Simulation summary

| compound | space group | case | functional | remark | result | lab value |
|---|---|---|---|---|---|---|
| stishovite (SiO2) | P4_2/mnm, no. 136 | - | PBE | - | D_calc 4.087 g/cc; mean distance to the closest neighbouring atom 1.782 Å; lattice parameter along the a axis 4.249 Å; cell length c 2.704 Å; average nearest-neighbor distance at the 6-coordinate Si site 1.803 Å | density = 4.3 g/cm³ (stishovite, approximate value), a = 4.179, c = 2.665 Å (powder) |
| BaCaTi2O6 | P4/mmm, no. 123 | +0.8% uniaxial strain along [110] | r2SCAN | - | average volume per atom 12.2 A^3/atom | - |
| Cu2In2O5 | P6_3/mmc, no. 194 | - | RPBE | - | N(E) within ~0.4 eV of EF 0.516 states/eV per atom; spin polarization P close to the Fermi level -59.34 %; max. atomic spin moment ms 0.568 μB | - |
| half-Heusler TiNiSn | - | +2.25% biaxial strain in the (001) plane, other dimensions held | rev-vdW-DF2 | without LO-TO splitting | highest phonon wavenumber at q = 0 (without LO–TO splitting) 229 cm⁻¹ | unstrained TiNiSn (F-43m): highest zone-centre phonon = 255 cm⁻¹ (Raman spectroscopy) |
| BiIn2GaO6 | R3 | - | MACE-MPA-0 (machine-learned potential) | - | shear modulus (VRH average) 50.70 GPa; modulus of elasticity (Hill average) 136.0 GPa; elastic tensor component C11 237.5 GPa; elastic tensor component C12 127.8 GPa; elastic tensor component C13 100.2 GPa; elastic tensor component C33 176.4 GPa | - |
| Sn3SiO8 | R-3, no. 148 | -0.5% biaxial strain in the (0001) plane | PBEsol | - | strain energy per atom 0.995 meV/atom; average of the two in-plane principal stresses (tension taken as positive) -2.721 GPa | - |
| PbSnP2 | P3m1, no. 156 | - | PET-OMAD-S+D3(BJ) (machine-learned potential) | - | frequency of the lowest Γ-point optical mode (negative values denote imaginary frequencies) 27.33 cm⁻¹ | - |
| chalcopyrite BeSiN2 | I-42d, no. 122 | -1.6% uniaxial strain along [001] | mBJ | - | reciprocal of the direction-averaged inverse hole effective mass 0.814 m₀ | - |